First-principles data

Bi3SbS6 (space group R-3m, #166) was studied in PBE+D3(BJ), where its mean electron mass equals 0.19 electron masses.

ordered SnS1.75Se0.25 (space group R3m, #160) was studied in PBE, where its mean electron mass equals 0.43 electron masses.

h-BN was studied in LDA, where its mean electron mass equals 0.51 electron masses.

antifluorite Mg2Ge (space group Fm-3m, #225) (external pressure of 1 GPa) was studied in LDA (remark: doubtful: the gap is so narrow that the bands may be inverted), where its mean electron mass equals 0.22 electron masses. In experiments on Mg2Ge (Fm-3m) at ambient pressure, the electron mass is 0.18 m_e (quoted in a review).

PbCdS2 (space group P3m1, #156) was studied in PBEsol, where its mean electron mass equals 0.39 electron masses.

Cd2SSe (space group R3m) (+1.5% biaxial strain in the (0001) plane) was studied in r2SCAN, where its mean electron mass equals 0.11 electron masses.

Within RPBE, ordered MnS0.5Se0.5 (space group C222, #21) is found to have a mean electron mass of 1.19 electron masses.

GeSiN2O (space group P21) (-0.75% biaxial strain in the (100) plane) was studied in revPBE+D3(BJ)-ATM, where its mean electron mass equals 0.43 electron masses.

LaYAl2O6 (space group P4/mmm, #123) was studied in LAK, where its mean electron mass equals 0.53 electron masses.

gamma-Si3N4 was studied in PBEsol, where its mean electron mass equals 0.38 electron masses. In the lab, Si3N4 (amorphous) shows an electron mass of 0.5 m_e (film, approximate value).

PbTiO2S (space group P4mm, #99) was studied in r2SCAN (remark: doubtful), where its mean electron mass equals 0.94 electron masses.

Within LAK, SrPbHfTiO6 (space group I-4) (+2% biaxial strain in the (100) plane) is found to have a mean electron mass of 1.08 electron masses.